Computed values

With DFT (PBE), we obtain for In2GaAlO6 in Cm (+0.5% biaxial strain in the (100) plane) a volume of 12 Å³ per atom. Calculations on tetragonal BaSrHf2O6 in #123 (+2% uniaxial strain along [010]) with DFT (PBE) yield a volume of 15 Å³ per atom. Calculations on MnHgTe2 in P-4m2 with MACE-MPA-0 (machine-learned potential) (remark: not the ground state) yield a volume of 35 Å³ per atom. Experiment gives CoF2 (P42/mnm) a volume of 11.69 Å³/atom (diffraction). With r2SCAN+rVV10, we obtain for rutile-type CoF2 a volume of 11 Å³ per atom. Calculations on trigonal Cd2SSe in #156 (-1.5% uniaxial strain along [0001]) with DFT (PBEsol) yield a volume of 26 Å³ per atom. Calculations on cubic Ba2ZrTiO6 in #225 (+4.5% biaxial strain in the (001) plane) with rigid-ion Morse (force field) yield a volume of 14 Å³ per atom. Calculations on tetragonal GeSiO4 in #82 (+1% uniaxial strain along [001]) with PET-OMat-S (machine-learned potential) yield a volume of 16 Å³ per atom. With DFT (PBEsol), we obtain for monoclinic Ir2Ni6TaSi3 in #6 a volume of 12 Å³ per atom. With PET-MAD-S 1.6+D3(BJ) (machine-learned potential), we obtain for monoclinic InGa2Al2As5 in #8 a volume of 24 Å³ per atom. Calculations on trigonal Ga3B3N5As in #156 with PBE+D3(BJ) yield a volume of 10 Å³ per atom. Calculations on orthorhombic ZrNb5N6 in #65 (at 12 GPa) with r2SCAN meta-GGA yield a volume of 11 Å³ per atom. In the lab, unstrained ScAlO3 (Pnma) shows a volume of 9.30 Å³/atom (293 K, diffraction). Calculations on orthorhombic perovskite ScAlO3 (-3% uniaxial strain along [001]) with rigid-ion Morse (force field) yield a volume of 9 Å³ per atom.